rhombohedral Hf2WAl3 (R-3m, No. 166), [0001] axis strained uniaxially by +1.5% by HSE06 → theoretical band gap 0.00 eV
SrCaNi2C2 (Fmmm) by r²SCAN → energy of formation -0.01 eV per atom
trigonal Pd2Ga3 (P-3m1, No. 164) by MACE-MPA-0 (machine-learned potential) → shear modulus (Hill average) 32.96 GPa, Young's modulus (Hill average) 89.27 GPa, elastic constant C11 139.1 GPa, elastic constant C12 73.36 GPa, elastic constant C13 78.01 GPa, elastic constant C33 193.9 GPa
hexagonal TiAl (P63/mmc, No. 194) by PET-OMAD-S (machine-learned potential) → shear modulus (Hill average) 61.78 GPa, Young's modulus (Hill average) 151.2 GPa, elastic constant C11 149.5 GPa, elastic constant C12 58.12 GPa, elastic constant C13 51.99 GPa, elastic constant C33 205.0 GPa [experiment: TiAl (P4/mmm): shear modulus 66 GPa, Young's modulus 170 GPa]
MnO (Cmc21) by r²SCANh (remark: doubtful: it relaxed to a cell whose proportions differ from the given one's by over 8%) → volume 13.0 Å³ per atom [experiment: MnO (Fm-3m): volume 10.97 Å³/atom (diffraction)]
monoclinic CdInGaSe2Te2 (C2, No. 5), under an applied pressure of 4 GPa by HSEsol → volume 27.4 Å³ per atom
Ag2MgSiTe4 (I-42m) by HSE06 → theoretical band gap 1.43 eV
KGaSnS4 (I-4), -0.75% biaxial strain in the (001) plane by r²SCAN → volume 28.3 Å³ per atom
tetragonal Zr2ZnSi (P4/mmm, No. 123) by MACE-MPA-0 (machine-learned potential) (remark: without LO-TO splitting) → top optical phonon 326 cm⁻¹
orthorhombic HfSnGe2O8 (Cmmm, No. 65) by r²SCAN0 → theoretical smallest direct gap 4.889 eV
orthorhombic SmYO2Br2 (Imma, No. 74) by r²SCAN+SOC (remark: doubtful: the gap is so narrow that the bands may be crossed or inverted) → theoretical band gap 0.12 eV
SrMg2Sn2 (I4/mmm), +2.4% uniaxial strain along [110] by HSE06 → lowest optical phonon at the zone centre (negative if imaginary) 31.49 cm⁻¹
orthorhombic CaZn4Se4Te (Imm2, No. 44) by rVV10 (remark: doubtful: it includes the strain energy of another functional's geometry) → energy of formation -0.80 eV per atom
tetragonal ordered Ba0.5Ca0.5AgTeF (P4mm, No. 99), under an applied pressure of 3 GPa by DD-RSH-CAM → theoretical smallest direct gap 2.834 eV
GaBNAs (P-6m2) by HSE06+D3 → volume 16.7 Å³ per atom
cubic BeZn3S4 (P-43m, No. 215) by r²SCAN → lowest optical phonon at the zone centre (negative if imaginary) 97.13 cm⁻¹, mean lattice thermal conductivity at 300 K 18.41 W/(m K), mean lattice thermal conductivity at 300 K with a single isotope of each element 19.89 W/(m K)